Task: estimate the rev-vdW-DF2 result for a neutral Co monovacancy (site 1 of 4) in TiTaIr$_2$Co$_4$ (space group Pmm2) (32-atom supercell).
Answer: near-Fermi-level density of states (DOS, window half-width ≈ 0.4 eV) 1.096 states/eV per atom

Task: estimate the r2SCAN result for Sc at the Y position in Y$_2$NbIr$_3$ (space group P6$_3$/mmc) (site fraction 1/12).
Answer: near-Fermi-level density of states (DOS, window half-width ≈ 0.4 eV) 0.631 states/eV per atom

Task: estimate the optB88-vdW result for Sb at the P position in Ga$_2$AlN$_2$P (space group P6$_3$mc) (site fraction 1/6).
Answer: near-Fermi-level density of states (DOS, window half-width ≈ 0.4 eV) 0.079 states/eV per atom

Q: What does HSEsol give for a neutral O interstitial defect in ScBiSe (space group P4/nmm) (24-atom supercell)?
A: The near-Fermi-level density of states (DOS, window half-width ≈ 0.4 eV) is 0.306 states/eV per atom.

Q: What does r2SCAN give for neutral Ni on the Si site in Pt$_2$Ni$_2$GeSi (space group P4mm) (24-atom supercell)?
A: The near-Fermi-level density of states (DOS, window half-width ≈ 0.4 eV) is 0.393 states/eV per atom, the near-E$_F$ spin polarization is -36.99 %, the net spin magnetic moment per cell is 2.105 μ_B and the maximum local spin moment is 1.020 μ_B.

Q: What does HISS give for Mn substituting for Ru (next to 1 Co, 4 Ru, 8 Si and 1 W) in WRu3CoSi5 (space group P4mm) (1 in 12)?
A: The near-Fermi-level density of states (DOS, window half-width ≈ 0.4 eV) is 0.325 states/eV per atom.

Q: What does r2SCAN+rVV10 give for a neutral Ni monovacancy in NiGeP$_3$ (space group Cc) (30-atom supercell)?
A: The near-Fermi-level density of states (DOS, window half-width ≈ 0.4 eV) is 0.264 states/eV per atom.

Task: estimate the PBEsol result for neutral Sc on the Zr site in Sc$_2$ZrZn (space group P4/mmm) (32-atom supercell).
Answer: near-Fermi-level density of states (DOS, window half-width ≈ 0.4 eV) 1.042 states/eV per atom

Q: What does HISS give for Cd at the Ni position in Cr3Si-type V$_3$Ni (site fraction 1/8)?
A: The near-Fermi-level density of states (DOS, window half-width ≈ 0.4 eV) is 0.706 states/eV per atom.

Q: What does r2SCAN give for Zr$_6$RuIn$_2$ (space group P-62m)?
A: The near-Fermi-level density of states (DOS, window half-width ≈ 0.4 eV) is 1.048 states/eV per atom, the Hill-averaged shear modulus G$_H$ is 44.59 GPa, the VRH Young's modulus is 117.3 GPa, the elastic tensor component C$_{11}$ is 164.8 GPa, the elastic tensor component C$_{12}$ is 88.86 GPa and the elastic tensor component C$_{13}$ is 71.95 GPa.

Q: What does BEEF-vdW give for ZrNbSn$_2$Te$_7$Se (space group Pm)?
A: The near-Fermi-level density of states (DOS, window half-width ≈ 0.4 eV) is 0.444 states/eV per atom.

In experiments on MnCoGe (Pnma), the ordered moment is 3.54 μB (for Mn, 1.2 K, neutron powder diffraction).
Q: What does LDA give for orthorhombic MnCoGe?
A: The near-Fermi-level density of states (DOS, window half-width ≈ 0.4 eV) is 0.564 states/eV per atom, the near-E$_F$ spin polarization is -28.07 % and the maximum local spin moment is 3.486 μ_B.

Q: What does PBEsol give for H at the O position in Sc$_3$SnO (space group Pm-3m) (site fraction 1/8)?
A: The near-Fermi-level density of states (DOS, window half-width ≈ 0.4 eV) is 0.866 states/eV per atom.

Q: What does r2SCAN give for La at the Sr position (8-fold site) in Sr$_5$In$_3$ (space group Fmmm) (site fraction 1/20)?
A: The near-Fermi-level density of states (DOS, window half-width ≈ 0.4 eV) is 0.985 states/eV per atom.

Q: What does WC give for LaPt4Pd (space group P6/mmm)?
A: The near-Fermi-level density of states (DOS, window half-width ≈ 0.4 eV) is 0.687 states/eV per atom.

Q: What does BEEF-vdW give for Zr$_5$GaSn$_2$ (space group I4/mcm)?
A: The near-Fermi-level density of states (DOS, window half-width ≈ 0.4 eV) is 0.974 states/eV per atom.